First-principles data

- orthorhombic zirconium niobium tin germanide Zr4Nb4Sn3Ge [Amm2]: PET-OMat-S (machine-learned potential) isotropic shear modulus μ (Hill approximation) 45.35 GPa, polycrystalline Young's modulus (Hill) 121.6 GPa, highest Γ-point phonon frequency of the simulation cell 248.4 1/cm, Poisson's ratio ν_H in the Hill approximation 0.341, longitudinal sound velocity v_l (polycrystalline) 4.925 km/s, aggregate shear-wave velocity V_S 2.420 km/s
- rhombohedral magnesium cadmium zinc selenide MgCdZn3Se5 [R3m]: DFT-HSE06 calculated energy gap 2.0 eV
- Nb3W5 [Cmmm]: DFT-HSE06 density of states within about 0.2 eV of the Fermi energy 0.396 states/eV per atom
- KAgZrF6 [P312]: DFT-r2SCAN volume 18 A^3/atom
- α-cristobalite-like carbon dioxide: DFT-PBEsol calculated energy gap 6.6 eV
- cubic ZrO2 [Fm-3m]: PET-OMAD-S (machine-learned potential) relative total energy (P42/nmc phase taken as zero) 21.52 meV atom⁻¹
- orthorhombic lithium tetraselenophosphate [Pmn21], at a pressure of 3 GPa: DFT (LDA) calculated lowest direct band-gap energy E_dir 1.858 eV
- rhombohedral tungsten molybdenum oxide WMoO6 [R3m], at a pressure of 4 GPa: revPBE0 (remark: without LO-TO splitting) top zone-centre optical mode 1110 1/cm
- 8H-zinc sulfide, at a pressure of 12 GPa: DFT-PBEsol volume 17 A^3/atom; vs experiment: ZnS (8-layer polytype, P63mc) at ambient pressure: volume = 19.71 Å³/atom (diffraction)
- orthorhombic hafnium vanadium silicide HfV2Si6 [C222]: DFT-HSE06 volume 14 A^3/atom
- Ga3B4P7 [R3m]: PET-OMat-S (machine-learned potential) isotropic shear modulus μ (Hill approximation) 78.50 GPa, polycrystalline Young's modulus (Hill) 190.5 GPa, C11 207.4 GPa, C12 50.10 GPa, C13 51.82 GPa, C33 284.6 GPa
- orthorhombic Ti-Ta-W compound TiTa2W3 [Cmm2]: optPBE-vdW formation energy 0.0 eV/atom
- monoclinic GaAl3In2As4P2 [Cm]: DFT-PBEsol B_0 69 GPa
- rhombohedral cadmium zinc telluride CdZnTe2 [R3m]: DD-r2SCANH calculated lowest direct band-gap energy E_dir 1.768 eV
- 3R-silver indium oxide, -1.6% (11-20) biaxial strain: DFT-PBEsol volume 14 A^3/atom; vs experiment: unstrained AgInO2 (R-3m): volume = 14.63 Å³/atom (diffraction)
- hexagonal close-packed aluminum: vdW-DF-C09 density of states within about 0.4 eV of the Fermi energy 0.426 states/eV per atom
- rhombohedral lanthanum cobalt hydride LaCoH6 [R-3m]: GAM static relative permittivity 45
- tetragonal Sr-Mg-Al compound Sr2MgAl [P4mm]: r2SCAN+SOC (remark: doubtful) density of states within about 0.2 eV of the Fermi energy 0.761 states/eV per atom
- triclinic magnesium bismuth oxide MgBi4O8 [P-1], -2% (001) biaxial strain: r2SCAN+D3(BJ)-ATM volume 15 A^3/atom
- triclinic In3AlS2Se4 [P1]: DFT-r2SCAN ρ_calc 4.444 g/cc, mean nearest-neighbor separation 2.393 Å, unit-cell parameter a 6.966 Å, unit-cell parameter b 6.995 Å, c-axis length 7.724 Å, mean nearest-neighbour (NN) distance of aluminum for a coordination number of 4 2.379 Å
- Li2TlAsBr6 [R-3]: DFT-r2SCAN (remark: without LO-TO splitting) top zone-centre optical mode 275 1/cm
- tetragonal Pd-Au-Zn compound Pd2AuZn3 [P4/mmm], +1.5% (001) biaxial strain, out-of-plane dimension fixed: revTPSS density of states within about 0.2 eV of the Fermi energy 0.320 states/eV per atom
- rhombohedral cadmium mercury telluride Cd2Hg3Te5 [R3m], -1% (0001) biaxial strain: SevenNet-l3i5 (machine-learned potential) volume 36 A^3/atom
- cubic Ba-Ca-Pd compound BaCa3Pd [Pm-3m]: DFT-r2SCAN volume 39 A^3/atom
- monoclinic potassium aluminum niobium oxide KAl2NbO6 [C2/m]: DFT-r2SCAN volume 12 A^3/atom
- rhombohedral Zn3MgSe3Te [R3m]: DFT-r2SCAN direction-averaged hole mass m_h (harmonic mean) 0.313 m_e
- rhombohedral boron monoselenide [R-3m], +0.8% (0001) biaxial strain: rev-vdW-DF2 frequency of the lowest Γ-point optical mode (negative values denote imaginary frequencies) 126.1 1/cm, average lattice thermal conductivity at 300 K 65.33 W m⁻¹ K⁻¹, 300 K lattice thermal conductivity (LTC) transverse to the c axis 96.35 W m⁻¹ K⁻¹, c-axis phonon thermal conductivity κ_ph at T = 300 K 3.308 W m⁻¹ K⁻¹, average κ_L at 300 K (isotopically pure) 133.5 W m⁻¹ K⁻¹
- tetragonal RbCsGeBr3Cl [I4mm]: DFT-PBEsol C33 32.55 GPa, C44 3.75 GPa, highest Γ-point phonon frequency of the simulation cell 162.4 1/cm, Poisson's ratio ν_H in the Hill approximation 0.317, longitudinal sound velocity v_l (polycrystalline) 2.721 km/s, aggregate shear-wave velocity V_S 1.408 km/s
- tetragonal zirconium niobium nitride ZrNbN2 [P4/mmm], +3.38% shear, axes [110] and [001]: DFT (LDA) density of states within about 0.2 eV of the Fermi energy 0.440 states/eV per atom, mean carrier speed at the Fermi energy 8.361 10⁵ m/s, energy relative to the unstrained structure 4.112 meV atom⁻¹, tangential stress 3.780 GPa
- tetragonal Al6P5As [P-4m2]: SCAN+rVV10 m_e* 0.31 m_e
- orthorhombic Fe-Pd-Cu-Pt compound Fe2Pd4CuPt [Cmmm], at a pressure of 12 GPa: DFT-r2SCAN density of states within about 0.2 eV of the Fermi energy 0.489 states/eV per atom, spin polarization near E_F -36.81 %, highest spin moment of any atom 3.479 μ_B
- monoclinic SnHgCu2SSe3 [Cm]: PET-MAD-S 1.6 (machine-learned potential) formation energy -0.4 eV/atom